spinel CdFe2O4 (Fd-3m): calculated and measured properties

Density. In the lab it is 5.76 g/cm³ (spinel, X-ray density) and 5.898 g/cm³ (cubic spinel, ceramic, 298 K, X-ray density). Calculations give 5.8 g/cm³ with r2SCAN+U+rVV10, 5.84 g/cm³ with r2SCAN+rVV10, 5.79 g/cm³ with HSE06 hybrid DFT, 5.75 g/cm³ with r2SCAN+U, 5.592 g/cm³ with DFT (PBE), 5.79 g/cm³ with PBE0 and 5.79 g/cm³ with r2SCAN meta-GGA.

Curie-Weiss temperature. Experiment gives -53 K (spinel). Calculations give -118 K with r2SCAN+U.

Highest zone-center phonon (calculated without LO-TO splitting). Measurements give 644 cm⁻¹ (powder, Raman). Calculations give 664 cm⁻¹ with r2SCAN+U.